First-principles data

## trigonal Mg₂ZnO₃ in P-3m1, (0001) in-plane biaxial strain of -0.8%
DFT-PBEsol results
remark: without LO-TO splitting
maximum zone-center phonon frequency (no LO-TO splitting): 624 cm⁻¹

## tetragonal LiAlI₄ in P-4m2
PBE+D3 results
remark: doubtful: it relaxed to a cell whose proportions differ from the given one's by over 8%; without LO-TO splitting
maximum zone-center phonon frequency (no LO-TO splitting): 295 cm⁻¹

## R8 Si, (0001) in-plane biaxial strain of -1%
DFT-PBEsol results
remark: without LO-TO splitting
maximum zone-center phonon frequency (no LO-TO splitting): 494 cm⁻¹
experimental value: unstrained Si (diamond cubic, Fd-3m): highest zone-centre phonon 520 cm⁻¹ (single crystal, micro-Raman)

## cubic Ba₃GeTe₄ in Pm-3m
MACE-MPA-0 (machine-learned potential) results
remark: without LO-TO splitting
maximum zone-center phonon frequency (no LO-TO splitting): 108 cm⁻¹

## tetragonal ThTc₂Si₂ in I4/mmm, (001) in-plane biaxial strain of -0.8%
SevenNet-l3i5 (machine-learned potential) results
remark: without LO-TO splitting
maximum zone-center phonon frequency (no LO-TO splitting): 339 cm⁻¹

## cubic DyY in Pm-3m
PET-OMat-S (machine-learned potential) results
remark: not the ground state; without LO-TO splitting
maximum zone-center phonon frequency (no LO-TO splitting): 116 cm⁻¹

## rock-salt InN in Fm-3m, +1.5% strain along the [001] axis, no transverse cell relaxation
DFT-PBEsol results
remark: without LO-TO splitting
maximum zone-center phonon frequency (no LO-TO splitting): 280 cm⁻¹
experimental value: InN (F-43m): highest zone-centre phonon 457 cm⁻¹ (film, Raman scattering)

## tetragonal MoCSi in I4mm, (001) in-plane biaxial strain of +0.8%
PET-OMat-S (machine-learned potential) results
remark: without LO-TO splitting
maximum zone-center phonon frequency (no LO-TO splitting): 452 cm⁻¹

## tetragonal ordered HgS₀.₅Se₀.₅ in P-4m2, under biaxial strain of +1% in the (001) plane, other dimensions fixed
Stillinger-Weber (force field) results
remark: without LO-TO splitting
maximum zone-center phonon frequency (no LO-TO splitting): 332 cm⁻¹

## zinc-blende NbN in F-43m
DFT-r2SCAN results
remark: without LO-TO splitting
maximum zone-center phonon frequency (no LO-TO splitting): 408 cm⁻¹

## TiS2 in P-3m1, +1.5% biaxial strain in the (0001) plane
DFT (LDA) results
remark: without LO-TO splitting
maximum zone-center phonon frequency (no LO-TO splitting): 373 cm⁻¹

## B2 ScAl in Pm-3m, (111) in-plane biaxial strain of +1.5%
PET-OMAD-S (machine-learned potential) results
remark: without LO-TO splitting
maximum zone-center phonon frequency (no LO-TO splitting): 292 cm⁻¹